Computed values

Compound  Symmetry  System  Theory  Remark  V/N [Å³/atom]  experimental value
GeSi2N4  I-42d  -  DFT (PBE)  -  10  -
AgAuCd2As2  R3m  -  PET-OMat-S (machine-learned potential)  -  22  -
MgCdZnO3  P3m1  -  DFT-LDA  -  10  -
TiMoSe2S2  P-6m2  -  GFN1-xTB (tight binding)  doubtful: it relaxed to a cell whose proportions differ from the given one's by over 8%  19  -
GeSiO4  I-4  -  PET-OMat-S (machine-learned potential)  -  16  -
AlTaO4  P-4m2  -  DFT-LDA  -  9  AlTaO4 (C2/m): volume 11.73 Å³/atom (diffraction)
Ge3Si  P3m1  -  LAK  -  23  -
W3NbGeSi7  Cm  -  DFT (PBEsol)  -  14  -
Re3Co5  Pmm2  -  DFT (PBEsol)  -  12  -
CuS2  Pa-3  -2% uniaxial strain along [111]  DFT (PBEsol)  -  15  unstrained CuS2 (Pa-3): volume 16.17 Å³/atom (diffraction)
cubic GeTiO3  -  -  DFT (PBEsol)  -  11  -
LiScZr2  Pmm2  at p = 6 GPa  DFT (PBEsol)  -  20  -
In2Ga2AsP3  R3m  -  MACE-MPA-0+D3(BJ) (machine-learned potential)  -  24  -
TiMo2  Fmmm  -  PET-OMat-S (machine-learned potential)  -  16  -
Mg2TiSiO6  R3  -  DFT (PBE)  -  10  -
Cd2TiSnO6  R3  -1.6% biaxial strain in the (0001) plane  DFT (PBEsol)  -  12  -